Computed values

| compound | space group | case | measured | method | remark | conduction-band effective mass [m₀] |
|---|---|---|---|---|---|---|
| monoclinic Al2 K2 S3 Se1 | No. 8 | - | - | AM05 | doubtful | 0.40 |
| rhombohedral Cs1 S2 Tb1 | No. 166 | - | - | HLE17 | doubtful | 5.79 |
| hexagonal Br6 Cd1 Cs2 Mn1 | No. 187 | superlattice, 2/2 stacking | - | r2SCAN+rVV10 | not the ground state | 1.74 |
| tetragonal Mg1 Sb4 Sn2 Zn1 | No. 82 | superlattice, 1/1 stacking | - | r2SCAN+D3(BJ) | - | 0.03 |
| orthorhombic Al1 Sc1 Te3 | No. 25 | superlattice, 2/2 stacking | - | HSE06 | - | 1.98 |
| rhombohedral Ge1 Li2 Lu2 Pd2 Si1 | No. 160 | superlattice, 2/2 stacking | - | PBEsol | - | 0.38 |
| triclinic Al1 La1 Se1 Te1 | No. 1 | superlattice, 2/2 stacking | - | r2SCAN | - | 0.43 |
| orthorhombic Cd1 Cs1 La1 S3 | No. 63 | - | - | r2SCAN | - | 0.35 |
| hexagonal Ag1 Ba2 Cu1 Sb2 | No. 187 | superlattice, 1/1 stacking | - | HSE06 | - | 0.27 |
| orthorhombic Ga1 In1 P2 | No. 65 | superlattice, 3/3 stacking | Ga1 In1 P2 (alloy, F-43m): electron mass = 0.092 m_e (film, optically detected cyclotron resonance) | r2SCAN | doubtful | 0.31 |
| monoclinic La1 Lu1 O8 V2 | No. 13 | superlattice, 2/2 stacking | - | PBEsol | - | 1.16 |
| NaScS2 | P3m1 | - | - | vdW-DF2 | - | 1.02 |
| trigonal K6 O1 S1 Se1 | No. 156 | superlattice, 1/1 stacking | - | PBEsol | - | 0.31 |
| triclinic H2 In2 S1 Se1 | No. 1 | superlattice, 1/1 stacking | - | LDA | doubtful: it relaxed to a cell whose proportions differ from the given one's by over 8% | 0.24 |
| rhombohedral Li1 Na1 O6 Ta2 | No. 146 | superlattice, 2/2 stacking | - | r2SCAN | - | 0.82 |
| AuInGeS4 | I-4 | - | - | r2SCAN | - | 0.19 |
| tetragonal O1 Sr2 Te1 | No. 129 | - | - | PBEsol | - | 0.34 |
| monoclinic Ca2 Mg4 S3 Se3 | No. 13 | superlattice, 2/2 stacking | - | r2SCAN | doubtful | 0.47 |
| orthorhombic Al4 B1 In1 P2 Sb4 | No. 25 | superlattice, 1/1 stacking | - | HSE06 | doubtful: the gap is so narrow that the bands may be inverted | 0.18 |
| orthorhombic Ca2 N3 P1 | No. 36 | - | - | PBEsol+D3(BJ) | doubtful | 0.84 |
| trigonal Mg2 Pb1 Se2 Sn1 Te2 | No. 156 | superlattice, 1/1 stacking | - | GLLB-SC | doubtful | 0.38 |
| trigonal Cl1 H2 I3 Lu1 Y1 | No. 156 | superlattice, 1/1 stacking | - | r2SCAN+rVV10 | - | 0.93 |
| monoclinic HZO | No. 6 | superlattice, 1/1 stacking | - | PBEsol | doubtful | 1.19 |
| tetragonal Ge1 O4 Ti1 | No. 141 | - | - | PBEsol | - | 2.58 |
| monoclinic Al2 Br1 Cl1 S1 Se1 | No. 6 | superlattice, 1/1 stacking | - | r2SCAN+D3(BJ) | - | 0.40 |
| LaCl2I | P21/m | - | - | revTPSS | doubtful | 3.94 |
| trigonal Ca1 H6 Mg1 Sr1 | No. 156 | superlattice, 1/1 stacking | - | LMBJ | - | 0.60 |
| Ba2MoWO8 | P2/c | 2 + 2 superlattice | - | r2SCAN | - | 2.47 |
| orthorhombic zirconium germanate | No. 65 | - | - | mBJ | - | 0.51 |
| orthorhombic Ba1 Ca1 Cu1 Li1 O4 | No. 25 | superlattice, 2/2 stacking | - | PBEsol | doubtful: the gap is so narrow that the bands may be inverted | 1.34 |
| orthorhombic In2 Nb1 O8 V1 | No. 38 | superlattice, 1/1 stacking | - | PBEsol+U | doubtful | 1.95 |
| monoclinic Ag2 Au2 Ge1 O4 Sn1 | No. 5 | superlattice, 1/1 stacking | - | PBEsol | - | 0.50 |